Computed values

| formula | space group | case | theory | remark | result | expt. |
|---|---|---|---|---|---|---|
| NiAs-type CrTe | P63/mmc | (11-20) surface, 6.2 Å film | GGA-PBE | - | work function φ 4.26 eV | - |
| ordered Sn0.1Si0.4Ge0.5 | Cm | neutral Ge vacancy (site 4 of 5), 30-atom cell | GFN1-xTB (tight binding) | - | average DOS within approximately ±0.4 eV of the Fermi level 0.322 states/eV per atom | - |
| (010)-oriented O4RuTi surface | Cmmm | 10.0 Å film | GGA-PBE | - | surface energy 0.57 J/m2 | - |
| NiPt2Te3 | C2/m | - | PW91 | - | average DOS within approximately ±0.4 eV of the Fermi level 0.500 states/eV per atom | - |
| ordered In0.5Ga0.5Se | P63mc | 2D form, 1 layer | HSE06@PBE | doubtful | ionization energy 6.31 eV | - |
| MgAl2 | Cmmm | (010) surface, 6.3 Å film | LDA | - | work function φ 4.08 eV | - |
| (010)-oriented Mo2W surface | Cmmm | 13.2 Å film | GGA-PBEsol | doubtful: it includes the strain energy of another functional's geometry | surface energy 3.43 J/m2 | - |
| F10NaSb3 | P63 | - | GGA-PBE | - | lattice parameter along the a axis 8.405 Å; c lattice constant 8.112 Å | a = 8.285, c = 7.6 Å (diffraction) |
| Mo2Si6W | C222 | - | HSE06+D3(BJ) | - | calculated smallest direct gap 1.067 eV | - |
| Mo2SSe3 | Cm | sheet, 3 layers | LDA | doubtful | electron affinity 4.08 eV | - |
| WMoS2Se2 | P3m1 | neutral W-on-Mo antisite (next to 6 Se), 36-atom cell | PBE+D3(BJ) | - | avg. 1NN radial relaxation around the defect (+ outward, − inward) 0.005 Å; maximum change in position of a host atom 0.005 Å | - |
| HfGeSi4N8 | Pm | - | PET-OMAD-S (machine-learned potential) | - | Debye characteristic temperature from elastic data 482.4 K | - |